DFT results

Calculations on carbon incorporated on the nitrogen sublattice in YAl7N8 [Cm, monoclinic] with r²SCAN, against HSE06's band edges yield a defect's donor level, below the conduction-band bottom of 3.01 eV, a defect's acceptor level, above the valence-band top of 2.60 eV, a defect's deepest level, from the nearer band edge of 1.92 eV, a peak of the defect's emission of 1.84 eV and a defect's classical barrier to capture of 1.11 eV.
Calculations on ScNi4Zn [F-43m, cubic] with DFT (r2SCAN) yield a density of 7.66 g/cm³, an energy above competing phases of -31 meV/atom, a cohesive energy of 4.40 eV/atom and a states at Fermi level of 0.59 per eV per atom.
With r²SCAN, against HSE06's band edges, we obtain for interstitial Zn in AgTaP2O6(P2O7) [P212121] a defect's donor level, below the conduction-band bottom of 1.26 eV and a defect's deepest level, from the nearer band edge of 1.39 eV.
Calculations on NbPt3 [I4/mmm] with DFT (r2SCAN) yield a volume of 15.6 Å³/atom. Experimentally, NbPt3 (P21/m) has a volume of 15.35 Å³/atom (diffraction).
With a learned potential, in random cells that it relaxed and DFT didn't, we obtain for TiPt2Cu [I4/mmm, tetragonal] (pair: Cu Ti) an ordering energy by a learned potential, in cells that it relaxed and DFT didn't of 116 meV per atom.
Calculations on Pr3Si2S8Br [C2/c, monoclinic] with hybrid DFT (HSE06) (remark: 4f levels left out) yield a theoretical least direct gap of 3.67 eV and a theoretical band gap with spin-orbit coupling of 3.62 eV.
With DFT (r2SCAN), we obtain for the (112) face of Ir2VSn [I4/mmm, tetragonal] a surface energy of 1.58 J/m2.
With DFT (r2SCAN), we obtain for the (301) face of V8Cr [I4/mmm, tetragonal] a surface energy of 2.49 J/m2.
Calculations on SrZr7Ta8C16 [P-1, triclinic] with DFT (r2SCAN) yield a density of 10.02 g/cm³, an energy above competing phases of 91 meV/atom, a cohesive energy of 7.84 eV/atom and a states at Fermi level of 0.25 per eV per atom.
With r²SCAN+rVV10, we obtain for the (001) face of Mg3MnTe4 [P-4m2, tetragonal] a surface energy of 0.61 J/m2.
With DFT (r2SCAN), we obtain for YNiAl3 [Pnma] a volume of 17.3 Å³/atom.
With DD-RSH-CAM with spin-orbit coupling, we obtain for Ag3TaSe4 [P-43m, cubic] a theoretical band gap of 3.21 eV.
With r²SCAN+rVV10, we obtain for Sc4SeS4 [Cm] a shear modulus of 53 GPa and a Young's modulus of 130 GPa.
Calculations on zircon-type lutetium orthovanadate [I41/amd, tetragonal] with DFT (r2SCAN) yield an energy of formation of -3.25 eV/atom.
Calculations on Ta3Nb2Re [Cmmm] with r²SCAN+rVV10 yield an elongation of the equilibrium shape of 1.01, a flatness of the equilibrium shape of 1.01, a mean surface energy of the equilibrium shape of 3.05 J/m², a formation energy of a 5 nm particle of 0.232 eV per atom and a sphericity of the equilibrium shape of 0.95.
With DFT (r2SCAN), we obtain for the (011) surface of BaTa6O16 [Amm2] (remark: may be polar) a surface energy of 1.17 J/m2.
With DFT (r2SCAN), we obtain for CaMgAu5 [I-4m2] a net moment of 0.00 μB/atom.
With DFT (r2SCAN), we obtain for BaMnB2O5 [P21/c] an energy of formation of -2.69 eV/atom.
Calculations on the (101) face of scheelite strontium tungstate [I41/a, tetragonal] with DFT (r2SCAN) yield a surface energy of 0.66 J/m2.
Calculations on Hf2ZrAs [Cmcm] with DFT (r2SCAN) yield a theoretical band gap of 0.00 eV.
Calculations on the (11-1) surface of BiInO4 [P2/c] with r²SCAN+rVV10 yield a surface energy of 1.35 J/m2.
With DFT (r2SCAN), we obtain for perovskite neodymium scandate a volume of 13.0 Å³/atom. Experimentally, NdScO3 (Pnma) has a volume of 12.91 Å³/atom (diffraction).
Calculations on Mg2GeO4 [Pnma] with a fit to the RPA's screening (on r²SCAN's bands) yield an inverse range of the screening of 1.42 Å⁻¹.
Calculations on HgO [I4/mmm] with DFT (r2SCAN) yield an energy of formation of -0.24 eV/atom. When HgO (Pnma) is measured, the formation enthalpy is -90.8 kJ/mol (298 K).